Calculated properties

GGA-PBEsol gives RbKNaSb [P-3m1] an elastic constant C13 of 6.73 GPa, an elastic constant C33 of 23.89 GPa, an elastic constant C44 of 7.86 GPa, a Poisson's ratio (Hill average) of 0.233, a longitudinal speed of sound in a polycrystal of 3.023 km/s and a transverse speed of sound in a polycrystal of 1.783 km/s.
When CdGeP2 (I-42d) is measured, the band gap is 1.8 eV. HSE12 gives chalcopyrite CdGeP2 [I-42d] a calculated widest gap near the Fermi level of 1.986 eV and a calculated gap between filled and empty levels of 1.986 eV.
rMS-RPBEl gives a neutral Pd vacancy in Y2RhPd [P4/mmm] (32-atom cell, from the pure elements) (remark: doubtful: it includes the strain energy of another functional's geometry) a formation energy of 1.82 eV.
r2SCAN+rVV10 gives neutral W(Co) in WMoRu5Co [Amm2] (32-atom cell, from the pure elements) a formation energy of 0.71 eV.
In the lab, bulk Mg2Ge (antifluorite, Fm-3m) shows a band gap of 0.54 eV (298 K, indirect). HSE predicts that the (110) antifluorite Mg2Ge surface (13.5 Å film) has a calculated band gap of 0.78 eV.
r2SCAN+rVV10 gives Ca2MnSnSe4 [P2/m] a largest spin moment on one atom of 4.648 μB.
HSE gives the (110) surface of HfTiPdCu [P4mm] (4.5 Å film) a density of states within about 0.2 eV of the Fermi level of 0.518 states/eV per atom.
r²SCAN predicts that Si(Ga) (site 1 of 5) in InGa7Sb8 [Pmm2] (1 in 14) has a lattice constant a of 4.389 Å, a lattice constant b of 8.788 Å, a lattice constant c of 12.35 Å, a mean distance from the doped site to its 4 nearest neighbours of 2.663 Å and a change in volume per atom of 0.639 %.
HSE gives Nb(Ta) in Ta2Co [I4/mcm] (1 in 16) a density of states within about 0.4 eV of the Fermi level of 0.651 states/eV per atom.
r²SCAN gives the (110) Ca5Zn4Ge surface [P4/mmm] (10.1 Å film) a surface energy of 0.72 J/m2.
HSE06+D3 gives LaFI2 [P63/mmc] a calculated band gap of 3.76 eV.
SG4 gives La2Ir4Ge3Si [C222] a density of states within about 0.4 eV of the Fermi level of 0.534 states/eV per atom.
HSE predicts that Pb(Al) in In2AlPSb2 [I-4m2] (1 in 5) has a calculated gap between filled and empty levels of 0.000 eV.
HISS predicts that the (010) surface of Sr2PdAg [P21/m] (6.9 Å film) has a work function of 2.86 eV.
Experiment gives MgO2 (Pa-3) an optical gap of 4.41 eV (nanostructure, UV-Vis absorption). HSE predicts that Cd(Mg) in pyrite-type MgO2 (1 in 16) has a calculated widest gap near the Fermi level of 5.866 eV and a calculated gap between filled and empty levels of 5.866 eV.
r²SCAN gives NiTaO4 [I41md] a hole mass (harmonic mean over directions) of 2.676 m_e and a largest spin moment on one atom of 0.990 μB.